Simulation summary

Compound & Symmetry & System & Method & Result & measured \\
\hline
B14As3P11 & R3m & - & r2SCAN+rVV10 & calculated density 3.53 g/cm3; energy above the convex hull of competing phases 18 meV per atom; atomisation energy per atom 5.27 eV atom⁻¹ & - \\
BaEr2Se4 & Pnma & - & r2SCAN+rVV10 & V/N 28.0 Å³ per atom & volume = 27.92 Å³/atom (100 K, diffraction) \\
Sc4Zr2Cu8Be12Zn3 & C2/m & - & r²SCAN & mean E_vac for a set of vacancies 1.81 eV & - \\
PdAlTe2 & P2/m & - & r2SCAN+rVV10 & calculated density 6.23 g/cm3; energy above the convex hull of competing phases 102 meV per atom; atomisation energy per atom 3.73 eV atom⁻¹; density of states at the Fermi level 0.46 per eV per atom & - \\
KBa7Sr7Gd(O2)16 & P1 & - & r²SCAN & shear modulus of elasticity 33 GPa; E 86 GPa & - \\
NiPtSi2 & Pmc21 & - & r²SCAN & V/N 13.5 Å³ per atom & - \\
MnTiN2 & P2/c & - & r²SCAN & magnetic moment 0.00 μB/atom & - \\
karrooite (MgTi2O5) & - & - & r2SCAN, at 300 K with vibrations & equilibrium volume at room temperature (r2SCAN + phonons) 11.48 Å³ per atom & volume = 11.37 Å³/atom (diffraction) \\
hexagonal Dy(OH)3 & P63/m & - & r2SCAN+rVV10 & V/N 8.4 Å³ per atom & volume = 8.74 Å³/atom (diffraction) \\
Sb2Te3 & P2_1/m & - & r2SCAN+D4 & shear modulus of elasticity 16 GPa; E 39 GPa & Sb2Te3 (R-3m): shear modulus = 18 GPa (polycrystal, 300 K, resonant ultrasound), Young's modulus = 45 GPa (polycrystal, 300 K, resonant ultrasound) \\
Nb5C4 & I4/m & - & r²SCAN & V/N 12.3 Å³ per atom & - \\
Ca3Pt2 & P4/mbm & (211) surface & r²SCAN & surface energy γ 0.84 J/m2 & - \\